First-principles data

- hexagonal holmium niobium boride (HoNbB$_{4}$) in P6/mmm: DFT (r2SCAN) shear modulus 226 GPa, Young's modulus 512 GPa
- pseudobrookite Ga$_{2}$TiO$_{5}$: a search for hops corrected in HSE06 (with a learned potential, which alone relaxed some or all structures) (remark: here with no correction for the supercell's size) migration barrier for interstitial Cu along the easiest path, by HSE06 1.063 eV
- tetragonal TiGeO$_{4}$ in P$\bar{4}$2$_{1}$m: hybrid DFT (HSE06) calculated least direct gap 3.26 eV, calculated band gap with spin-orbit coupling 3.26 eV
- orthorhombic La$_{2}$CoSn$_{4}$ intermetallic in Amm2: DFT (r2SCAN) volume 27 Å³/atom
- GeSb2Se4 in R3m: r2SCAN+D4 volume 26 Å³/atom
- trigonal scandium tantalum oxide (ScTa$_{2}$O$_{6}$) in P321: DFT (r2SCAN) surface energy of the lowest termination of the easiest face 0.93 J/m²
- monoclinic palladium thallium telluride (Pd$_{8}$TlTe$_{2}$) in C2/m: DFT (r2SCAN) shear modulus 28 GPa, Young's modulus 77 GPa
- Hf3TiN4 in R-3m, dilute Nb solute: DFT (r2SCAN) heat of solution of Nb -0.89 eV, heat of solution of Nb at saturation 0.02 eV, change of volume by one atom of Nb -1.1 Å³
- Ba4HfO6 in R-3c, site: Ba1: r2SCAN+U ΔSCF, scaled to measurement estimated energy of Ce³⁺'s lowest 4f-5d absorption 2.27 eV
- rhombohedral neodymium zinc germanide (Nd$_{2}$Zn$_{15}$Ge$_{2}$) in R$\bar{3}$m: DFT (PBEsol) density 7.73 g/cm³, energy above competing phases 52 meV/atom, states at Fermi level 0.26 per eV per atom
- triclinic Sr$_{3}$AgMg$_{8}$(PO$_{4}$)$_{8}$ in P$\bar{1}$: PBE0 calculated band gap 3.3 eV
- Ag7Al3 in Pmmn, (501) surface: DFT (r2SCAN) work function 4.4 eV
- orthorhombic P$_{2}$O$_{5}$ in Fdd2: hybrid DFT (HSE06) calculated least direct gap 7.63 eV
- hexagonal Sc$_{5}$Pb$_{3}$ intermetallic in P6$_{3}$/mcm, (10$\bar{1}$0) facet: DFT (PBEsol) surface energy 1.3 J/m2
- Tb3ThC2 in R-3m: vdW-DF3-opt2 density 8.87 g/cm³, states at Fermi level 1.21 per eV per atom
- monoclinic Si$_{2}$Se in P2/c: evGW0 calculated band gap 1.2 eV
- cubic copper hafnium telluride (Cu$_{4}$HfTe$_{4}$) in P$\bar{4}$3m: DFT (r2SCAN) formation energy -0.3 eV/atom
- orthorhombic lithium hafnium silicide (LiHf$_{24}$Si$_{15}$) in Imm2: DFT (r2SCAN) net magnetic moment 0.0 μB/atom
- monoclinic La$_{11}$Au$_{12}$GaBi$_{16}$ intermetallic in P2: HSEsol volume 27 Å³/atom
- orthorhombic zirconium copper germanide (ZrCuGe) in Pnma, (210) facet: RPBE adsorption energy of whole H2 in RPBE -0.20 eV
- Co2P2O7 in P21/c, (100) surface: r2SCAN+U+rVV10 surface energy 1.0 J/m2
- monoclinic scandium sulfide (Sc$_{5}$S$_{2}$) in C2/c: DFT-LDA net magnetic moment 0.0 μB/atom
- monoclinic lead selenide (PbSe$_{3}$) in P2$_{1}$/m, no spin: rev-vdW-DF2 volume 29 Å³/atom
- triclinic silver zinc hafnium fluoride (AgZn$_{7}$Hf$_{8}$F$_{48}$) in P$\bar{1}$: PBE0 formation energy -3.4 eV/atom
- orthorhombic calcium gallium silicide (Ca$_{2}$Ga$_{3}$Si) in Pmm2: DFT (r2SCAN) shear modulus 47 GPa, Young's modulus 110 GPa
- tetragonal FePd$_{6}$In intermetallic in P4/mmm: DFT (r2SCAN) largest atomic moment 3.58 μB, magnetisation 0.44 T, size of the spin polarisation at Fermi level 29 %, lead of parallel spins over the best other order 38 meV per magnetic atom
- trigonal AlGeP in P3m1: r2SCAN+rVV10 formation energy -0.4 eV/atom
- TiWSi in Pnma: DFT (r2SCAN) formation energy -0.6 eV/atom
- cubic barium calcium tungsten oxide (Ba$_{2}$CaWO$_{6}$) in Fm$\bar{3}$m: PBE0 calculated band gap 5.1 eV; vs measured: Ba2CaWO6 (I4/m): optical gap = 3.6 eV (at room temperature, from the onset of optical absorption)
- CaGeO3 wollastonite in P-1: DFT (r2SCAN) electrons' distance to the next band at their edge 1.62 eV, holes' least distance to the next band, among the states near their edge 0.03 eV, hole mass in the lightest direction 5.91 mₑ, distance from the holes' edge to the other spin's 0.00 eV, holes' distance to the next band at their edge 0.10 eV
- triclinic Hg$_{7}$Cd$_{4}$MoTe$_{8}$S$_{4}$ in P1: r2SCAN+rVV10 net magnetic moment 0.0 μB/atom
- LaPO in P21/m: DFT (r2SCAN) net magnetic moment 0.0 μB/atom